r²SCAN run on Cu3V2O8 (P21/c), Ag substituting for Cu (site 2 of 2), 1 in 6 (remark: not the ground state) finished: calculated largest gap near E_F = 0.794 eV, calculated HOMO-LUMO energy gap ΔE_HL = 0.578 eV; vs measured: undoped Cu3V2O8 (P-1): band gap 2.18 eV (powder, diffuse reflectance)
HISS run on Co3PtNi2, (001) film, about 10 Å thick, with Cu for the outermost Co (remark: doubtful: the run may have ended in a false, metastable or unconverged electronic or spin state) finished: WF = 4.12 eV
vdW-DF-cx run on MgAl2O4 (I41/amd), Pd substituting for Mg, 1 in 4 finished: net magnetic moment of the simulation cell (spin only) = 2 μ_B, maximum local spin moment = 1.232 μ_B
HISS+SOC run on CsNa2H2F (Immm), (010) surface, 4.6 Å film finished: CBM depth below vacuum = 0.62 eV
r²SCAN run on Ag4Cu (P4/nmm) finished: DOS within ~0.2 eV of E_F = 0.272 states/eV per atom
PET-OMat-S (machine-learned potential) run on ScFe4As2 (P42/mnm), (100) surface, 3.5 Å film finished: surface energy per unit area = 1.49 J m⁻²
r²SCAN run on Ba2PtSi (Amm2), Rb substituting for Ba (next to 6 Ba, 3 Pt and 4 Si), 1 in 16 finished: unit cell dimension a = 4.514 angstrom, length of lattice vector b = 5.148 angstrom, c-axis lattice parameter = 10.86 angstrom, average distance from the dopant site to its 13 nearest neighbors = 3.775 angstrom, volume change per atom = 0.444 %
HSE06 run on ordered InP0.125As0.875 (R3m) finished: calculated largest gap near E_F = 0.473 eV, calculated HOMO-LUMO energy gap ΔE_HL = 0.473 eV
MACE-MPA-0 (machine-learned potential) run on CaPt4Si2 (P42/mnm), Na_{Ca}, 1 in 4 finished: substitutional energy = 1.66 eV
HSE06 run on (100)-oriented InAl4PSb4 surface (I-4), 9.6 Å film finished: calculated energy gap = 0.90 eV
HSE06 run on YZr4O9 (P1), S_{O} (site 4 of 9), 11.1% S finished: DOS within ~0.4 eV of E_F = 0.183 states/eV per atom
r²SCAN run on BiTeO4 (P1), Sb_{Bi} (site 3 of 3), 1 in 8 finished: unit cell dimension a = 5.626 angstrom, length of lattice vector b = 7.019 angstrom, c-axis lattice parameter = 9.932 angstrom, average distance from the dopant site to its 5 nearest neighbors = 2.199 angstrom, volume change per atom = -0.283 %
HSE06 run on stannite-type Cu2CdSiTe4, Ru_{Cd}, 1 in 4 (remark: doubtful: a hybrid seldom loses a moment, so this one has probably kept a false state from its start) finished: calculated HOMO-LUMO energy gap ΔE_HL = 0.000 eV, net magnetic moment of the simulation cell (spin only) = 0.000 μ_B, maximum local spin moment = 0.000 μ_B
HSE03 run on FeMoO4Cl (P4/nmm), freestanding sheet, 1 layer (remark: not the ground state) finished: calculated energy gap = 2.82 eV
PBEsol run on (10-10)-oriented Na3Ba3AsSb2 surface (P-62m), 7.2 Å film finished: surface energy per unit area = 0.62 J m⁻²
BEEF-vdW run on (100)-oriented Pd4BiAs3 surface (Imm2), 9.7 Å film (remark: doubtful: it includes the strain energy of another functional's geometry) finished: surface energy per unit area = 0.70 J m⁻²
HSE06 run on KCuBi2S4 (P21), Ag_{K}, 1 in 4 finished: calculated largest gap near E_F = 1.510 eV, calculated HOMO-LUMO energy gap ΔE_HL = 1.510 eV
r²SCAN run on La2OS2, thin film exposing the (010) face, about 8 Å thick (on the ordered crystal's own axes), with Se for the outermost S finished: CBM depth below vacuum = 2.90 eV
HSE06 run on RhNiCu2Al4 (Amm2), V_{Al}^{×} (site 2 of 2), 32-atom cell, from the pure elements (remark: doubtful: it includes the strain energy of another functional's geometry) finished: formation energy E_f = 1.98 eV
r²SCAN run on ordered Ge2.5Si1.5C3 (Cm), Bi_{Ge} (site 4 of 5), 1 in 15 finished: substitutional energy = 3.58 eV
OFR2 run on (101)-oriented LaRhAsF surface (P4/nmm), 10.9 Å film (remark: doubtful: it includes the strain energy of another functional's geometry) finished: surface energy per unit area = 1.14 J m⁻²
HISS run on (101)-oriented Hf5Ru4Co surface (P4/mmm), 9.4 Å film (remark: doubtful: the k-mesh, or the interpolation on it, may be too coarse) finished: WF = 3.48 eV
r²SCAN+D4 run on Ga6Al15Si2P19 (Cm), close pair finished: binding energy E_b of the defect pair (negative for attraction) = -0.741 eV
SevenNet-0 (machine-learned potential) run on ordered CoSe1.25S0.75 (R3) finished: VRH shear modulus G = 47.00 GPa, Young's modulus (Voigt–Reuss–Hill average) = 123.2 GPa, largest normal-mode wavenumber at the simulation cell's Brillouin-zone center = 278.7 1/cm, ΔH_mix relative to CoS2 (Pa-3) and CoSe2 (Pa-3) = 21.56 meV/atom, Poisson's ratio (Hill) = 0.311, v_L (polycrystal) = 5.149 km s⁻¹